Simulation summary

Calculations on the (20-1) surface plane of TaP2 (tantalum phosphide) [No. 12] with r2SCAN yield a surface formation energy of 1.64 J/m2.

With r2SCAN, we obtain for the La-Cu-Al compound LaCu4Al [No. 65] an atomic volume of 16.2 Å^3/atom.

Calculations on GaAlS3 (gallium aluminum sulfide) [No. 9] with HSE06 yield a theoretical electronic band gap of 3.41 eV.

Calculations on bcc Ta with VASP (PBEsol) yield a mean specific surface energy of 2.66 J/m2, a spread in work function of 435 meV and an average of the surface stress of 2.25 N/m.

Calculations on the (001) surface of P-containing Si at +4% strain and a relative As chemical potential of 0 eV with r2SCAN yield a surface energy γ of 0.573 J/m2, a Δμ at which the surface clears of -0.871 eV, an average of the surface stress of 2.01 N/m, an absolute chemical potential offset from the nearest phase boundary of 0.75 eV and a ΔE (segregation) of -0.257 eV.

With r2SCAN, we obtain for Cs2PtF6 (cesium platinum fluoride) [No. 225] an electronic contribution to the dielectric constant from r2SCAN of 2.24.

Calculations on the HfN-gated stack (high-k: 2.1 nm HfO2, IL: 0.5 nm SiO2) with 3 C in the O plane with PBEsol rigid separation yield a work per unit area to separate the interface into two free surfaces of 9.15 J/m2.

Calculations on the (210) surface plane of IrPtGe (iridium platinum germanide) [No. 62] with r2SCAN yield a surface formation energy of 1.86 J/m2.

With r2SCAN, we obtain for Sc2CF2 [No. 164] a net magnetic moment μ of 0.00 μB/atom.

With r2SCAN, we obtain for Zn2TiO4 (zinc titanium oxide) [No. 74] a ΔHf of -2.34 eV per atom. In the lab, Zn2TiO4 (alloy, Fd-3m) shows a formation enthalpy of -1652 kJ/mol (298.15 K, critical compilation of thermochemical measurements).

Calculations on zinc-doped AlSb with a dopant concentration of 10^18.8 cm⁻³, annealed at 400 °C after growth at 800 °C, an anion share of 0.9 and a hydrogen partial pressure of 10^−1 bar with HSE (33% exact exchange) with PBEsol spin-orbit shift yield an acceptor level above the valence band maximum of 0.0337 eV.

With r2SCAN, we obtain for Eu2SF2 [No. 164] a calculated density of 6.22 g/cm^3, an E_compound − E_competing phases of 19 meV/atom and a cohesive energy Ec of 5.23 eV per atom.

With r2SCAN, we obtain for Na2MoO4 [Fddd] a ΔHf of -2.20 eV per atom. As measured, Na2MoO4 (Fd-3m) has a formation enthalpy of -1466 kJ/mol, or -2.171 eV/atom (298 K).

With r2SCAN, we obtain for RhNiSb3Te [No. 4] a ΔHf of -0.33 eV per atom.

Calculations on Zn2Li3SbO6 [No. 12] with r2SCAN yield an atomic volume of 9.6 Å^3/atom.

Calculations on SnS with Na impurities at 10^19.6 cm⁻³, grown at 500 °C under conditions corresponding to 0 on a scale from anion-poor (0) to anion-rich (1) with VASP (PBEsol) yield a log10 hole carrier concentration (cm-3) of 19.60, a log10 of the solubility limit in cm⁻³ of 20.13 and a supersaturation in energy terms of -0.172 eV.

Calculations on TiPt2Al7 [I4/mmm] with r2SCAN yield an atomic volume of 16.6 Å^3/atom.

With HSE06, we obtain for Sb2Se3 [No. 14] a theoretical electronic band gap of 1.46 eV. In experiments on Sb2Se3 (phase not stated), the band gap is 1.2 eV (direct, approximate value).

With HSE06, with the vacuum from r2SCAN+rVV10, we obtain for the (110) surface plane of InZnIO6 [No. 102] (against: water) an ionisation energy calculated with HSE06 of 9.41 eV and a HSE06 electron affinity of 6.96 eV.

Calculations on ordered Ba0.5Sr0.5FeO3 [No. 123] with r2SCAN+U yield a calculated density of 6.03 g/cm^3 and a N(EF) of 0.136 per eV per atom.

With r2SCAN, we obtain for CrB-type PtNd (remark: 4f moments left out) a net magnetic moment μ of 0.00 μB/atom.

Calculations on BaAl2Se4 (barium aluminum selenide) [No. 66] with DD-RSH-CAM with spin-orbit coupling yield a theoretical electronic band gap of 4.63 eV.

Calculations on Pd3Ir/Rh/Pt(111) with our DFT code (PBE) yield a d-band center of -2.17 eV.

Calculations on the (001) surface of ErZrOs2 [P4/mmm] with PET-MAD, on a structure that it relaxed and DFT didn't yield a MLIP adsorption energy E_ads of N at the MLIP-relaxed geometry of -1.16 eV.

With r2SCAN+rVV10, we obtain for anti-PbCl2-type Rb2S a ΔHf of -1.23 eV per atom. In the lab, Rb2S (Fm-3m) shows a formation enthalpy of -83.2 kcal/mol (298 K).

With r2SCAN+rVV10, we obtain for KAgCa2Br6 (potassium silver calcium bromide) [No. 36] an atomic volume of 30.2 Å^3/atom.

Calculations on the (110) surface plane of Tm3Cu4Si4 (thulium copper silicide) [No. 71] with r2SCAN yield a molecular NH3 adsorption energy (DFT, r2SCAN) of -1.21 eV.

Calculations on LiAgF6 (lithium silver fluoride) [No. 148] with a fit to the RPA's screening (on r2SCAN's bands) yield a screening parameter μ of 1.32 Å⁻¹.

With PBEsol, we obtain for the Er-Ni-Pb compound ErNiPb [No. 216] (remark: 4f moments left out) a net magnetic moment μ of 0.00 μB/atom.

Calculations on CsScRh5As2 (cesium scandium rhodium arsenide) [No. 123] with PBE yield a calculated density of 7.61 g/cm^3, an E_compound − E_competing phases of 66 meV/atom, a cohesive energy Ec of 4.92 eV per atom and a N(EF) of 0.65 per eV per atom.

Calculations on Na2PbHg3Cl12 (sodium lead mercury chloride) [No. 10] with HSE06+D3 yield a ΔHf of -1.05 eV per atom.

Calculations on Ni2Cu2Be3Ge (nickel copper beryllium germanide) [No. 123] with r2SCAN yield a net magnetic moment μ of 0.00 μB/atom.